Computed values

| Formula | Symmetry | Case | Functional | Remark | Result | lab value |
|---|---|---|---|---|---|---|
| HfZrSe3Te | P-3m1 | neutral point defect V_Zr, 36-atom supercell, referenced to the pure elements | rVV10 | doubtful | energy of formation 4.4 eV | - |
| Sn5Ge3Si4 | P3m1 | neutral point defect V_Sn (site 5 of 5), 36-atom supercell, referenced to the pure elements | PET-MAD-S 1.6 (machine-learned potential) | doubtful: a label or description may not fit the structure that was computed | energy of formation 0.2 eV | - |
| HfSeTe | Pm | sheet, 1 layer | HSE06+D3(BJ) | - | ionization potential 5.1 eV | - |
| Sc2Zn2O5 | P-3m1 | - | HISS | - | theoretical Eg^dir 5.293 eV | - |
| MnFeRh4Al2 | P4/mmm | point defect Zn_Rh, 1/16 substitution | r2SCAN | - | substitutional energy 1.6 eV | - |
| SrHfCu4Al2 | P-6m2 | - | r2SCAN | - | DOS within ~0.4 eV of EF 0.438 states/eV per atom | - |
| Ti2PBi(11-20) surface | P63/mmc | t_film = 7.3 Å | vdW-DF2 | - | E_vac − EF 4.3 eV | - |
| HfTi2NbN4 | P4mm | - | PBEsol+DMFT | - | long-time d-shell moment in the paramagnet (maximum over sites) 0.113 μB; max. d-shell μ_inst 1.602 μB | - |
| Sr2Mn2OSe2F2 | I4/mmm | point defect Bi_Se, 1/8 substitution | r²SCAN+rVV10 | doubtful | net spin magnetic moment per cell 0.111 μB; maximum site-projected spin moment 4.106 μB | - |
| Fe(111) surface | Fm-3m | t_film = 7.9 Å | rMS-RPBEl | doubtful | E_vac − EF 4.4 eV | Fe (bcc, Im-3m): work function = 4.81 eV (single crystal, (111) face, photoemission) |
| TaAs | I41md | point defect Pb_As, 1/18 substitution | r²SCAN+rVV10 | - | substitutional energy 3.5 eV | - |
| Fe3Ni2(100) surface | Pmna | t_film = 6.0 Å | PBEsol | - | DOS within ~0.2 eV of EF 1.136 states/eV per atom; degree of spin polarisation around EF -60.29 %; maximum site-projected spin moment 2.727 μB | - |
| Pd4In3Al(110) surface | P4/mmm | t_film = 11.1 Å | r2SCAN | - | surface formation energy 1.0 J/m2 | - |
| Ni3RhAl8 | Pm-3m | - | HSE06 | - | DOS within ~0.4 eV of EF 0.337 states/eV per atom | - |
| CdZn2O3(100) surface | I-4m2 | t_film = 8.3 Å | r²SCAN+D4 | - | theoretical Eg^dir 0.989 eV | - |
| Pd2AuTe6 | P-31m | - | HSE12s | - | DOS within ~0.4 eV of EF 0.461 states/eV per atom | - |
| Ba2IrO4 | I4/mmm | - | TM | - | DOS within ~0.2 eV of EF 0.543 states/eV per atom | - |
| BaPd2InAl(100) surface | P4/nmm | t_film = 6.8 Å | PET-OMAD-S (machine-learned potential) | - | surface formation energy 0.8 J/m2 | - |
| TiV | P4/nmm | (001) surface, 6.4 Å film | HSE06 | - | DOS within ~0.2 eV of EF 0.739 states/eV per atom | - |
| V6IrNi | Pm-3 | Ru substituting for Ir, 1 in 4 | PBEsol | - | DOS within ~0.4 eV of EF 0.987 states/eV per atom | - |
| Li2PtH6 | Fm-3m | point defect Fe_Pt, 1/8 substitution | r²SCAN+rVV10 | - | substitutional energy 3.7 eV | - |
| CdCl2-type CdBr2 | R-3m | sheet, 1 layer | PBEsol+D3 | - | ionization potential 7.3 eV | - |
| Sn3PO4F3 | P1 | - | r2SCAN | - | theoretical largest energy gap near the Fermi level 4.274 eV; theoretical HOMO-LUMO gap 4.274 eV | Sn3PO4F3 (R3): optical gap = 4.31 eV (at room temperature, by diffuse reflectance, on a powder) |
| Nb5TiC6(010) surface | C2/m | t_film = 4.7 Å | HSE06 | - | DOS within ~0.2 eV of EF 0.376 states/eV per atom | - |
| SrCa2LaNi8 | R3m | - | SevenNet-0 (machine-learned potential) | - | cell volume per atom 16 Å³ per atom | - |
| Hf3CoGa3 | C2/m | (100) surface, 9.3 Å film | r2SCAN | - | surface formation energy 2.0 J/m2 | - |
| Sr2Rh4AgSn3 | P-4m2 | neutral point defect Ag_Rh (site 2 of 3), cell size N_atoms = 30 | r2SCAN | - | DOS within ~0.4 eV of EF 0.487 states/eV per atom | - |
| 1T-TaS2 | - | point defect Pb_Ta, 1/18 substitution | optB86b-vdW | doubtful: the cells may differ in a second way, such as a distortion that only some of them made, so their differences needn't come from the stated change | DOS within ~0.4 eV of EF 0.425 states/eV per atom | - |
| La2CoPt3Ge4 | C222 | point defect Au_Pt (4-fold site), 1/9 substitution | r2SCAN | - | substitutional energy 1.0 eV | - |
| LaAu3As2 | P-1 | - | r2SCAN | - | theoretical Eg 0.0 eV | - |
| Ca2Au10AlGa | P-4m2 | - | LDA | doubtful: it includes the strain energy of another functional's geometry | formation energy -0.5 eV/atom | - |
| CoMg3Zn5 | P-62m | - | PET-OMat-S (machine-learned potential) | - | formation energy -0.1 eV/atom | - |